Computed values

Q: What does r²SCAN+D3(BJ) give for La2SnBr2 (R-3m, #166) (-1% biaxial strain in the (0001) plane)?
A: The V/N is 35.5 Å³/atom.

Task: estimate the DFT-LDA result for MgCd5SeTe5 (P3m1, #156).
Answer: V/N 32.3 Å³/atom

Q: What does HSE06 hybrid DFT give for Ta2Sn2S7Se (P3m1, #156) (+3% shear strain between [11-20] and [1-100])?
A: The DOS within ~0.4 eV of E_F is 0.254 states/eV per atom.

Q: What does DFT-LDA give for ZrNiRh2 (Pmmm, #47) (remark: doubtful: it includes the strain energy of another functional's geometry)?
A: The ΔE_f is -0.62 eV per atom.

Task: estimate the DFT (PBEsol) result for PtGe4S3Te2 (I4mm).
Answer: ΔE_f -0.07 eV per atom

Task: estimate the r2SCAN meta-GGA result for molybdenum diarsenide (C2/m, #12) (+1.2% biaxial strain in the (001) plane).
Answer: lattice parameter a 9.180 angstrom, cell parameter along the b axis 3.366 angstrom, c-axis length 7.713 angstrom, D_calc 7.884 g cm⁻³, average nearest-neighbor distance 2.565 angstrom and shortest bond length from As to its first coordination sphere 2.470 angstrom
In the lab, MoAs2 (monoclinic, C2/m) shows a = 9.064, c = 7.718 Å (single crystal, X-ray diffraction, on the paper's own axes).

Task: estimate the DFT (PBEsol) result for NiPtF6 (R-3).
Answer: maximum spin magnetic moment on a single atom 1.630 μ_B

Task: estimate the MS0 result for Hg3STe2 (P1, #1).
Answer: directional harmonic mean hole mass ⟨1/m_h*⟩⁻¹ 0.745 m₀